Calculated properties

At the PBE level, ordered Hf₀.₅Zr₀.₅O₂ (#88) shows an E_f of -3.47 eV/atom.
According to LAK, SrHfCd₄Sb₄ (#10) (remark: doubtful: it includes the strain energy of another functional's geometry) has an E_f of -0.16 eV/atom.
According to LDA, ordered Zn₀.₇₅Cd₀.₂₅Se (#215) has an E_f of -0.63 eV/atom.
At the r²SCAN+D3(BJ) level, InGaSeTe (#156) (remark: doubtful: it includes the strain energy of another functional's geometry) shows an E_f of -0.51 eV/atom.
According to PBEsol, Mg₃Cd₅Zn₂S₆Se₄ (#1) has an E_f of -0.83 eV/atom.
Measurements on HfTiO4 (orthorhombic alpha-PbO2 type, disordered, Pbcn) find a formation enthalpy of -2034 kJ/mol (powder, 298 K, oxide-melt solution calorimetry with tabulated oxide enthalpies). At the AM05 level, HfTiO4 (P2/c) shows an E_f of -3.33 eV/atom.
At the PBEsol level, CoCu (#187) (remark: doubtful: it includes the strain energy of another functional's geometry) shows an E_f of 0.18 eV/atom.
At the optB88-vdW level, HfTaS₂Se₂ (#6) shows an E_f of -1.35 eV/atom.
At the PBE level, SnGe₂C₃ (#44) (remark: doubtful: it includes the strain energy of another functional's geometry) shows an E_f of 0.57 eV/atom.
According to PBE, Zr₂Al (#140) has an E_f of -0.32 eV/atom.
According to r²SCAN+rVV10+SOC, Mg2Zn4S3Te3 (Cm) (remark: doubtful: it includes the strain energy of another functional's geometry) has an E_f of -0.88 eV/atom.
At the LDA level, CsTlI3 (Pm-3m) shows an E_f of -1.20 eV/atom.